First-principles data

Within r²SCAN, a neutral N interstitial defect in A15 Nb3Sn (32-atom cell) (remark: doubtful) is found to have a density of states within about 0.4 eV of the Fermi energy of 0.828 states/eV per atom.

ZrSiO4 in C2 was studied in r2SCAN+SOC, where its volume per atom equals 16.3 Å³/atom. Measurements on ZrSiO4 (I41/amd) find a volume of 10.95 Å³/atom (diffraction).

Within PBE, Ag2In3 in P-3m1 is found to have a formation energy from the elements of 0.01 eV/atom.

SnGeBi4Te8 in Cm was studied in SevenNet-l3i5+D3(BJ) (machine-learned potential), where its modulus of rigidity (Hill average) equals 16.41 GPa and its Young's modulus E in the Hill approximation equals 43.87 GPa.